Task: estimate the DFT (LDA) result for ordered Ta₀.₅Nb₀.₅VO₅ (P4) (+2.4% uniaxial strain along [001]).
Answer: theoretical band gap Eg 1.7 eV

Task: estimate the r2SCAN+rVV10 result for Nb₂Si₂CGe₃ (Cmm2).
Answer: theoretical band gap Eg 0.0 eV

Task: estimate the DFT-PBE result for Ta3VC2 (P63/mmc).
Answer: theoretical band gap Eg 0.0 eV

In experiments on unstrained CaSe (NaCl type, Fm-3m), the band gap is 3.85 eV (single crystal, 2 K, indirect, X conduction band to Gamma valence band).
Q: What does GLLB-SC give for CaSe (Fm-3m) (on the lattice of CaS)?
A: The theoretical band gap Eg is 3.5 eV.

Experimentally, unstrained In2S3 (β, I41/amd) has a band gap of 2.0 eV (direct).
Q: What does HSE06@PBE give for In2S3 (R-3c) (-1.5% biaxial strain in the (11-20) plane)?
A: The theoretical band gap Eg is 1.6 eV.

In the lab, NaBiTi2O6 (alloy, R3c) shows a band gap of 3.26 eV (diffuse reflectance).
Task: estimate the DFT-r2SCAN result for NaBiTi₂O₆ (P4mm).
Answer: theoretical band gap Eg 2.9 eV

As measured, NaInO2 (R-3m) has a band gap of 3.9 eV (rhombohedral delafossite, powder, diffuse reflectance spectroscopy).
Q: What does PBE0@PBE give for NaInO₂ (R-3m)?
A: The theoretical band gap Eg is 4.2 eV.

Experimentally, OsAs2 (Pnnm) has an optical gap of 0.9 eV (at 300 K, by optical reflection, on a polycrystal).
Q: What does DFT-HSE06 give for omeiite (OsAs2) (Pnnm)?
A: The theoretical band gap Eg is 1.3 eV.

Q: What does SCAN give for TaWC2 (P4/mmm)?
A: The theoretical band gap Eg is 0.0 eV.

Q: What does DFT-PBEsol give for CdCuSSe (P3m1) (at 4 GPa)?
A: The theoretical band gap Eg is 0.0 eV.

Task: estimate the r2SCANh result for Sr₂TiSnO₆ (I4/m) (+1.6% uniaxial strain along [100]).
Answer: theoretical band gap Eg 4.4 eV

Task: estimate the DFT-PBEsol result for InAl2Sb2As (P3m1).
Answer: theoretical band gap Eg 0.0 eV